First-principles data

| compound | space group | system | functional | remark | result | experiment |
|---|---|---|---|---|---|---|
| As₂La₃P | Immm | - | r²SCAN | without LO-TO splitting | highest zone-center phonon frequency 223 cm⁻¹ | - |
| NaScAg2Cl6 | R3 | +1.5% biaxial strain in the (0001) plane | r²SCAN | - | volume 24.2 Å³ per atom | - |
| AgMg₆Sn | P4/mmm | - | TPSS | - | formation energy -0.11 eV per atom | - |
| InGa3As3N | Pm | - | DFT-LDA | doubtful: it includes the strain energy of another functional's geometry | formation energy -0.27 eV per atom | - |
| MoNb | C2/m | - | GGA-PBEsol | - | bulk modulus 231 GPa | - |
| GeSi₂Sn₃ | Imm2 | biaxial ε∥ = -0.5%, (001) plane | DFT-LDA | without LO-TO splitting | highest zone-center phonon frequency 392 cm⁻¹ | - |
| Ba₂H₄Pt | I4/mmm | keeping the Sr₂PtH₄ lattice | B3PW91 | - | theoretical smallest direct gap 3.068 eV | - |
| O₆PbSSr | P312 | - | DFT-LDA | - | formation energy -1.69 eV per atom | - |
| lithium selenogallate (LiGaSe₂) | P-4m2 | - | rSCAN | - | formation energy -1.04 eV per atom | - |
| Hf₂O₆PbSn | R3m | - | GGA-PBEsol | - | volume 14.2 Å³ per atom | - |
| LaIn2BiTe4 | P2/m | - | DFT-LDA | doubtful: it includes the strain energy of another functional's geometry | formation energy -0.55 eV per atom | - |
| iron(III) tantalate (FeTaO₄) | F222 | - | GGA-PBEsol | doubtful | mean electron effective mass 8.70 electron masses | - |
| In₂N | P6₃mc | - | mBEEF | - | theoretical band gap 0.00 eV | - |
| MoSi2-type AlAu₂ | - | biaxial ε∥ = +2%, (110) plane | EAM (force field) | - | lowest optical phonon at the zone centre (negative if imaginary) 83.50 cm⁻¹ | - |
| antiperovskite La3InO | Pm-3m | - | r2SCAN+D4 | - | theoretical band gap 0.00 eV | band gap 0 eV (perovskite, a metal, no gap) |
| HgO₆RuSr₂ | C2/m | - | r²SCAN | - | theoretical band gap 0.00 eV | - |
| AlBPSb | P3m1 | - | r²SCAN | - | volume 19.5 Å³ per atom | - |
| FeNaO₃ | R-3c | - | GGA-PBEsol | not the ground state | shear modulus (Hill average) 71.02 GPa; Young's modulus (Hill average) 186.7 GPa; largest spin moment on one atom 2.027 μB; Poisson's ratio (Hill average) 0.314; longitudinal speed of sound in a polycrystal 7.665 km/s; transverse speed of sound in a polycrystal 3.990 km/s | - |
| AuFe₄Zr | F-43m | - | GGA-PBEsol | - | lowest optical phonon at the zone centre (negative if imaginary) 126.2 cm⁻¹ | - |
| Pb₅Se₃Te₂ | C2/m | - | HSE | - | theoretical smallest direct gap 0.967 eV | - |
| Cs₂F₂H₄KNa₃ | C2 | - | GGA-PBEsol | - | mean electron effective mass 0.69 electron masses | - |
| CrNiP | P-62m | - | r²SCAN | - | density 6.564 g/cm³; mean distance to the nearest neighbour 2.308 Å; lattice constant a 5.953 Å; lattice constant c 3.503 Å; mean distance from Cr to its 11 nearest neighbours 2.618 Å | - |
| FeTi | R-3m | - | DFT-LDA | - | volume 12.0 Å³ per atom | FeTi (Pm-3m): volume 13.18 Å³/atom (diffraction) |
| HgS₃Te₃Zn₅ | P3m1 | - | r²SCAN | - | formation energy -0.58 eV per atom | - |